Simulation summary

DFT-r2SCAN run on tetragonal K2Ba3Zr2Nb14O23F2 in I4/mmm finished: theoretical E_gap = 0.00 eV
DFT-r2SCAN run on OsIr in P4/mmm finished: total magnetic moment per atom = 0.00 μ_B/atom
DFT-r2SCAN run on tetragonal W2AlB2 in P4/mbm finished: density ρ = 12.76 g/cm^3, energy above the lowest-energy combination of other phases = 4 meV per atom, energy of cohesion = 6.72 eV per atom, DOS at EF = 0.35 per eV per atom
DFT-PBEsol run on monoclinic TiMo7N12 in Cm finished: total magnetic moment per atom = 0.00 μ_B/atom
r2SCAN+U run on hexagonal NiTeO3 (nickel tellurite) in P6_3 finished: incompressibility = 53 GPa
DFT-r2SCAN run on trigonal Ni2CuGaAl2 in P-3m1 finished: formation energy = -0.44 eV per atom
DFT-HSE06 run on triclinic NaLiSn3O7 in P-1 finished: theoretical Eg (direct) = 4.08 eV
DFT-HSE06 run on MgZn4Se5 in Pmn21 finished: theoretical Eg (direct) = 2.35 eV
DFT-r2SCAN run on hexagonal La3BeAlO7 in P6_3 finished: total magnetic moment per atom = 0.00 μ_B/atom
G0W0@r2SCAN run on rock-salt barium oxide finished: theoretical difference between the direct and fundamental G0W0 band gaps without excitonic effects = 0.00 eV
r2SCAN+D4 run on Sb8Te3 in R-3m, (01-18) surface finished: work function = 4.24 eV
DFT-r2SCAN run on Li4Sc3Zr7Ir8Cu3Sn6Sb4 in Cm, (20-1) surface (remark: may be polar) finished: specific surface energy = 1.67 J m⁻²
the study of doping limits (r2SCAN, against HSE06's band edges) run on NaZnP in P63/mmc finished: E_pin(p-type) − E_VBM = -0.32 eV, n-type pinning energy below the CBM = 0.08 eV
DFT-r2SCAN run on monoclinic Ti5V4C6 in C2/m, no spin finished: mean atomic volume = 11.0 Å³ per atom
DFT-r2SCAN run on monoclinic Ta5Ag in C2/m finished: density ρ = 15.61 g/cm^3, energy above the lowest-energy combination of other phases = 34 meV per atom, energy of cohesion = 7.08 eV per atom, DOS at EF = 1.04 per eV per atom
OFR2 run on CuAu-type NiPt finished: total magnetic moment per atom = 0.53 μ_B/atom; vs experiment: NiPt (disordered, Fm-3m): saturation moment per atom = 0.25 μB (disordered, vibrating sample magnetometer)
DFT-r2SCAN run on monoclinic SrBON (10-2) surface in P2_1/c (remark: about 0.6 eV less on a face of like energy) finished: semi-local DFT electron affinity (EA) = 0.94 eV, depth of the valence band maximum below the vacuum level in semilocal DFT = 4.79 eV
DFT-r2SCAN run on gunningite (ZnSO4·H2O) finished: mean atomic volume = 9.8 Å³ per atom; vs experiment: volume = 9.83 Å³/atom (diffraction)
r2SCAN+rVV10 run on tetragonal KGaS2 (potassium thiogallate) in I-42d finished: theoretical Eg (direct) = 3.14 eV
derived from a search for surface states (r2SCAN) run on orthorhombic GaSiHS in Pnma finished: surface-to-bulk band gap ratio (semilocal DFT) = 55 %
DFT-PBEsol run on Ca3Hf6N8 in P-3m1 finished: density ρ = 9.70 g/cm^3, energy above the lowest-energy combination of other phases = 29 meV per atom, DOS at EF = 0.28 per eV per atom
DFT-HSE06 run on triclinic GdAgCd10O8S4 in P1 finished: theoretical Eg (direct) = 1.46 eV
DFT-r2SCAN run on orthorhombic W7Tc5Zn2Si22 in Cmmm finished: total magnetic moment per atom = 0.00 μ_B/atom
DFT-r2SCAN run on Co5GaSb2 in P63mc finished: G = 55 GPa, Young's modulus = 145 GPa
DFT-r2SCAN run on Hf10Pt3B17 in Cmcm finished: formation energy = -1.06 eV per atom
DFT-r2SCAN run on rhombohedral Cs3BO3 (cesium orthoborate) in R-3c finished: total magnetic moment per atom = 0.00 μ_B/atom
DFT-r2SCAN run on triclinic Na13Nb4O17 in P-1 finished: density ρ = 3.84 g/cm^3, energy above the lowest-energy combination of other phases = 25 meV per atom, energy of cohesion = 4.93 eV per atom
the study of adsorption in HSE06+D4 (starting from r2SCAN+rVV10's structures) run on cubic HfPtSn (110) surface in F-43m, slab: large finished: energy of adsorption of CO from the D4-corrected HSE06 hybrid functional = -1.77 eV
HSEsol run on triclinic MgHg2Cd8TcS12 in P1 finished: mean atomic volume = 24.4 Å³ per atom
DFT-r2SCAN run on tetragonal SnP (tin monophosphide) in I4mm, (101) face finished: specific surface energy = 0.35 J m⁻²
r2SCAN+rVV10 run on Pt2AsP3 in Pm finished: mean atomic volume = 16.6 Å³ per atom
DFT-HSE06 run on trigonal Zn4GaAl5S12 in P3m1 finished: mean atomic volume = 19.6 Å³ per atom